compound  space group  system  functional  remark  result  experiment
gold copper oxide (AuCu7O4)  C2/m, monoclinic  -  DFT (PBE)  -  mean electron mass 1.36 m_e  -
calcium mercury fluoride (CaHgF3)  R3c, rhombohedral  -  DFT (r2SCAN)  -  volume 17 Å³/atom  -
Ni-Ag-Cu-Sn compound Ni4AgCuSn2  R-3m, rhombohedral  -  DFT (r2SCAN)  -  density of states within about 0.2 eV of the Fermi level 0.502 states/eV per atom  -
Cl1 Ga1 Li1 N1  R3m, rhombohedral  -  HSE06@PBE  -  calculated smallest direct gap 3.650 eV  -
barium tin titanium oxide (Ba2SnTi3O9)  P4/mmm, tetragonal  -  MACE-MPA-0+D3(BJ) (machine-learned potential)  -  lowest optical phonon at the zone centre (negative if imaginary) -176.1 cm⁻¹  -
Hg5S2Se2Te  I-4m2  Imm2 order with 57% unlike pairs  hybrid DFT (HSE06)  doubtful: it includes the strain energy of another functional's geometry  energy relative to the Imm2 order with 29% unlike pairs -1.312 meV/atom  -
C2 Hf1 Si1  P6_3mc, hexagonal  -  PET-MAD-S 1.6 (machine-learned potential)  -  volume 13 Å³/atom  -
tetragonal silver gallium disulfide  -  +3% biaxial strain in the (001) plane, other dimensions held  DFT (PBE)  -  mean distance to the nearest neighbour 2.433 Å; shortest distance from Ga to its first shell of neighbours 2.365 Å; longest distance from Ga to its first shell of neighbours 2.365 Å  -
cubic tantalum(IV) carbide  -  at 7.5 GPa  DFT (PBE)  -  volume 11 Å³/atom  TaC (Fm-3m) at ambient pressure: volume 11.04 Å³/atom (diffraction)
ordered Ge1.5Si1.5N4  Pm, monoclinic  +1.5% shear strain between [100] and [010]  PET-MAD-S 1.6 (machine-learned potential)  -  energy relative to the unstrained cell 0.631 meV/atom; shear stress 1.216 GPa  -
Ruddlesden-Popper dibarium stannate  -  -  PET-OMAD-S+D3(BJ) (machine-learned potential)  -  volume 16 Å³/atom  volume 16.17 Å³/atom (diffraction)
gallium aluminum antimonide (GaAl2Sb3)  Imm2, orthorhombic  -  DFT (PBE)  -  lowest optical phonon at the zone centre (negative if imaginary) 59.40 cm⁻¹  -
CuPt-ordered InP0.5As0.5  -  +1% uniaxial strain along [0001], other dimensions held  DFT (PBE)  without LO-TO splitting  top optical phonon 286 cm-1  -
ScGaSe2Te  R3m  -  r2SCAN+rVV10  doubtful: it includes the strain energy of another functional's geometry  energy of formation -1.1 eV/atom  -
Cu-Co compound CuCo2  C2/m, monoclinic  -  DFT (PBE)  -  density of states within about 0.2 eV of the Fermi level 0.879 states/eV per atom; spin polarisation near the Fermi level -63.41 %; largest spin moment on one atom 1.615 μB  -
nickel titanium lead oxide (Ni4TiPbO8)  F-43m, cubic  on the lattice of Ni4TiGeO8  DFT (PBEsol)  doubtful  density of states within about 0.4 eV of the Fermi level 0.296 states/eV per atom; spin polarisation near the Fermi level 28.54 %  -